DFT results

At the rev-vdW-DF2 level, K2TaSCl5 (I4mm) shows a V/N of 26.3 Å³/atom. At the MS1 level, TaV2MoO6 (R3) (under 7.5 GPa pressure) (remark: doubtful) shows a V/N of 10.7 Å³/atom. According to GFN1-xTB (tight binding), Al8NP7 (P-4m2) (under 3 GPa pressure) has a V/N of 19.5 Å³/atom. According to PBEsol, MgTiZnGa (Pmmm) has a V/N of 15.7 Å³/atom. According to r2SCAN, Mg3Zn3S2Se2Te2 (P1) has a V/N of 25.3 Å³/atom. At the r2SCAN+rVV10+SOC level, Sn2PtSSe5 (P3m1) (under 6 GPa pressure) shows a V/N of 21.2 Å³/atom. According to HSE06, La2O (P63mc) has a V/N of 25.9 Å³/atom. Experiment gives unstrained HfN (Fm-3m) a volume of 11.53 Å³/atom (diffraction). According to LAK, rock-salt HfN (Fm-3m) (+1.2% uniaxial strain along [111]) has a V/N of 11.8 Å³/atom. At the r2SCAN level, TlHF2 (R-3m) (uniaxially strained by -0.5% along [0001]) shows a V/N of 19.4 Å³/atom. At the HSEsol level, W2Mo2Ge3Si5 (P4mm) shows a V/N of 13.7 Å³/atom. At the PBEsol level, YHfIrZn (F-43m) shows a V/N of 18.7 Å³/atom. According to PBEsol+D3(BJ), RbAuTeSe2 (C2/c) has a V/N of 27.9 Å³/atom. According to SevenNet-0 (machine-learned potential), WV2 (I41/amd) has a V/N of 14.3 Å³/atom. At the HSE06 level, ZrS2 (P21/m) shows a V/N of 20.3 Å³/atom. At the PET-OMat-S (machine-learned potential) level, ordered BaS0.2Se0.8 (Immm) (uniaxially strained by +0.8% along [010]) shows a V/N of 36.8 Å³/atom. According to HISS, MgGa2SnN4 (Pmm2) has a V/N of 12.4 Å³/atom.